{"compound": "Ni3In7", "space_group": "Im-3m", "method": "r2SCAN meta-GGA", "ρ_calc [g/cm^3]": 8.39, "E_hull (compound itself excluded from the hull) [meV atom⁻¹]": -15, "cohesive energy per atom [eV/atom]": 3.26, "DOS(EF) [per eV per atom]": 0.21}
{"compound": "KCuZrS3", "space_group": "Cmcm", "experiment": "band gap = 1.4 eV (powder, diffuse reflectance)", "method": "HSE06 hybrid DFT", "computed minimum direct band gap [eV]": 1.51}
{"compound": "SrZnGe (strontium zinc germanide)", "space_group": "P-6m2", "system": "(10-11) surface plane", "method": "r2SCAN meta-GGA", "surface energy per unit area [J/m2]": 0.87}
{"compound": "Zr4SiC2", "space_group": "Cmcm", "method": "isotropic Eliashberg theory in r2SCAN", "Tc from the isotropic Eliashberg equations using r2SCAN with any SOC correction applied [K]": 0.9}
{"compound": "CaNb2O4 (calcium niobium oxide)", "space_group": "Pbcm", "experiment": "volume = 12.55 Å³/atom (diffraction)", "method": "r2SCAN meta-GGA", "atomic volume [Å3/atom]": 12.6}
{"compound": "lanthanum gallogermanate", "space_group": "P3", "method": "r2SCAN meta-GGA", "ΔEf [eV/atom]": -2.64}
{"compound": "Al8SbAs7", "space_group": "F-43m", "method": "a fit to the RPA's screening (on r2SCAN's bands)", "screening parameter μ [Å⁻¹]": 1.17}
{"compound": "NbO(AsO4)", "space_group": "P4/n", "method": "r2SCAN+rVV10", "ρ_calc [g/cm^3]": 4.79, "E_hull (compound itself excluded from the hull) [meV atom⁻¹]": -53, "cohesive energy per atom [eV/atom]": 5.60}
{"compound": "Y3SiTe2", "space_group": "Immm", "method": "r2SCAN+rVV10", "bulk modulus B [GPa]": 67}
{"compound": "Cu2CdSiSe4", "space_group": "I-42m", "method": "an optimally tuned hybrid (PBE-based)", "tuned SR EXX fraction [%]": 27.6, "spatial spread of the Wannier orbital on which the hybrid functional is tuned [Å²]": 0.71}
{"compound": "Ni6ZnSb", "space_group": "P-6m2", "method": "r2SCAN meta-GGA", "shear modulus [GPa]": 76, "Young modulus [GPa]": 200}
{"compound": "dicalcium nitride", "space_group": "R-3m", "method": "phonons alone in r2SCAN, at 300 K", "electron λ_mfp (300 K, r2SCAN, any SOC correction applied) [nm]": 34.3, "ρph(300 K) from r2SCAN with any SOC correction [μΩ·cm]": 9.77}